Simulation summary

| Compound | Space group | System | Method | Remark | Result | measured |
|---|---|---|---|---|---|---|
| Pb₃Sb | Pm | - | PBEsol | - | lowest ω_opt(Γ) (< 0 if imaginary) 14.21 cm^-1 | - |
| BIr₃Li₃Ti₂ | R3m | - | PET-OMat-S (machine-learned potential) | - | ΔH_f -0.37 eV atom⁻¹ | - |
| AlGaIn₂O₆ | P-6m2 | (0001)-plane biaxial strain: -0.5% | LAK | - | computed bandgap energy 2.81 eV | - |
| platinum manganese (MnPt) | P4/mmm | - | PBEsol | not the ground state | c-axis Drude plasma frequency 7.113 eV; ⟨ρλ⟩ (orientational average) 9.482 10⁻¹⁶ Ω m²; ρ_0λ within the basal plane 12.16 10⁻¹⁶ Ω m²; ρλ product along [001] 6.581 10⁻¹⁶ Ω m² | - |
| CdPbSe₂ | P-6m2 | - | revTPSS | doubtful: it includes the strain energy of another functional's geometry | ΔH_f -0.28 eV atom⁻¹ | - |
| GaN₂Y | I4₁/amd | keeping the YAlN₂ lattice | MS2 | doubtful | directionally averaged hole effective mass (harmonic mean) 0.632 m_e | - |
| AlAsGa₃P₃ | Cm | - | PBEsol | doubtful | m_e* 0.32 m_e | - |
| AlLa₂O₆Ru | P4/mmm | - | PBEsol | - | D(E) averaged from about 0.2 eV below to about 0.2 eV above E_F 0.339 states/eV per atom; spin polarization around the Fermi energy -10.43 % | - |
| W4S7Se | Pm | - | GFN1-xTB (tight binding) | doubtful | m_e* 0.80 m_e | - |
| GeC | - | sheet, -0.8% uniaxial strain along a shortest lattice vector | PBEsol | - | lowest ω_opt(Γ) (< 0 if imaginary) 283.1 cm^-1 | - |
| MgO₂Zn | C2/m | - | r2SCAN | - | unit-cell edge length a 15.57 angstrom; length of lattice vector b 2.998 angstrom; cell length c 5.185 angstrom; density 5.310 g/cm³; average nearest-neighbor distance 2.111 angstrom; interaxial angle β in the conventional cell 109.4 degrees | - |
| SSeSn₂ | Amm2 | keeping the Pb₂SSe lattice | rVV10 | doubtful | directionally averaged hole effective mass (harmonic mean) 0.261 m_e | - |
| Ti2Sn2S7Se | P3m1 | - | r2SCAN+rVV10 | doubtful: it includes the strain energy of another functional's geometry | ΔH_f -1.02 eV atom⁻¹ | - |
| CoFe₂Ni | P4/mmm | - | WC | - | total magnetic moment per atom 1.98 μ_B/atom | - |
| NaIn2 | I4/mmm | - | PBE+D3 | - | D(E) averaged from about 0.2 eV below to about 0.2 eV above E_F 0.323 states/eV per atom; Fermi-surface average of v_F 9.175 10⁵ m/s | - |
| VNbO4 | Pc | +1.6% biaxial strain in the (001) plane, other dimensions held | PBEsol | - | D(E) averaged from about 0.4 eV below to about 0.4 eV above E_F 0.390 states/eV per atom; spin polarization around the Fermi energy 72.37 %; highest spin moment of any atom 1.655 μB; strain energy E_s 7.499 meV per atom; average in-plane stress (σ_xx + σ_yy)/2 (tensile > 0) 7.174 GPa | - |
| Pd₃Ta | Pm-3m | - | PET-OMat-S (machine-learned potential) | - | ΔH_f -0.33 eV atom⁻¹ | Pd3Ta (I4/mmm): formation enthalpy = -144.4 kJ/mol, or -0.3742 eV/atom (direct synthesis calorimetry at 1473 K) |
| CdTe₂Zn | P3m1 | (0001) plane strained biaxially by +1%, remaining dimensions unchanged | PBE | - | computed bandgap energy 0.62 eV | - |
| Hf₃N₄Zr | Cmmm | - | r2SCAN | - | D(E) averaged from about 0.2 eV below to about 0.2 eV above E_F 0.294 states/eV per atom | - |
| AuBiF4 | Cmmm | - | PBE+D3(BJ) | - | ΔH_f -1.53 eV atom⁻¹ | - |
| RuMn3O8 | Pm | -0.8% uniaxial strain along [100] | PBEsol | not the ground state; doubtful | D(E) averaged from about 0.4 eV below to about 0.4 eV above E_F 0.263 states/eV per atom; spin polarization around the Fermi energy 35.25 %; highest spin moment of any atom 2.455 μB | - |
| GeO₄Si | Cmmm | - | GW (G0W0@PBEsol) | - | computed bandgap energy 5.08 eV | - |
| CoIr₂Ru | C2/m | (001) plane strained biaxially by +1.6%, remaining dimensions unchanged | PBE | - | average nearest-neighbor distance 2.672 angstrom; d_min(Ir–first shell) 2.661 angstrom; distance from Ir to its farthest first-shell neighbor 2.732 angstrom | - |
| PdNi6Cu2Sn3 | P-3m1 | - | r2SCAN | - | computed bandgap energy 0.00 eV | - |
| MgSe₄Zn₃ | P3m1 | - | SevenNet-0 (machine-learned potential) | - | Hill-averaged shear modulus G_H 20.76 GPa; VRH-averaged elastic modulus E 55.16 GPa; elastic stiffness constant C11 82.24 GPa; elastic stiffness constant C12 42.89 GPa; elastic stiffness constant C13 33.53 GPa; elastic stiffness constant C33 97.94 GPa | - |
| CoNbO4 | C2/m | - | r2SCAN | - | highest spin moment of any atom 0.000 μB | - |
| Cl₃P₃Sr₂Zr₂ | Amm2 | - | PET-OMAD-S (machine-learned potential) | without LO-TO splitting | highest optical phonon frequency at Γ 400 cm^-1 | - |
| GeO₆SiSn | P1 | (010)-plane biaxial strain: +2.4% | PBEsol | - | distance from Sn to its farthest first-shell neighbor 1.952 angstrom; perpendicular strain ε_⊥ along the (010) normal -2.365 % | - |
| AlCNb₂ MAX phase | P6₃/mmc | - | SCAN | - | computed bandgap energy 0.00 eV | band gap = 0 eV (MAX phase, a metal, no gap) |
| MgGeAs2 | I-42d | - | WC | - | Debye temperature (elastic) 274.6 K | - |
| In₂SSe | P-3m1 | (0001)-plane biaxial strain: +1% | MACE-MPA-0+D3(BJ) (machine-learned potential) | - | volume 29.2 Å³ per atom | - |
| NiAs-type BaO | P63/mmc | -2.4% uniaxial strain along [1-100] | LDA | doubtful | directionally averaged hole effective mass (harmonic mean) 0.905 m_e | - |